Computed values

| crystal | space group | system | method | theoretical smallest direct gap [eV] | experimental value |
|---|---|---|---|---|---|
| anatase TiO2 | I41/amd | - | HSE06 hybrid DFT | 3.886 | smallest direct gap 3.98 eV (anatase, experiment quoted from earlier work) |
| orthorhombic Li2GeO3 | Cmc2_1 | - | HSE06@PBE | 5.593 | optical gap 6.0 eV |
| cubic SnO2 | Fd-3m | - | DFT (PBE) | 1.808 | SnO2 (P42/mnm): band gap 3.6 eV (bulk) |
| rutile MgF2 | - | +1% (001) biaxial strain | PW91 | 6.843 | unstrained MgF2 (P42/mnm): band gap 12.0 eV |
| monoclinic In5AlP6 | Pm | - | HSE06@PBE | 1.435 | - |
| HfGeO4 | P-421m | +1.2% biaxial strain in the (001) plane | revTPSS | 2.354 | - |
| trigonal AlB2N2P | P3m1 | - | GW (G0W0@PBE) | 2.442 | - |
| trigonal BaCd2P2 | P-3m1 | -0.8% (0001) biaxial strain | PBE+D3(BJ) | 0.729 | unstrained BaCd2P2 (P-3m1): band gap 1.46 eV (powder, photoluminescence) |
| WMoS4 | - | nanosheet, in-plane uniaxial ε = +3%, ⊥ shortest lattice translation | GFN1-xTB (tight binding) | 1.587 | - |
| orthorhombic Ta2O5 | Pbam | shear strain of +3.38% between the [010] and [100] directions | DFT (PBEsol) | 2.913 | unstrained Ta2O5 (Amm2): band gap 4.0 eV (powder, diffuse reflectance) |
| hexagonal CdS | P6_3mc | - | HSE06 hybrid DFT | 2.106 | CdS (sphalerite, F-43m): band gap 2.42 eV (298 K) |
| orthorhombic Ga2BAs3 | Imm2 | -2% (010) biaxial strain | DFT-LDA | 0.735 | - |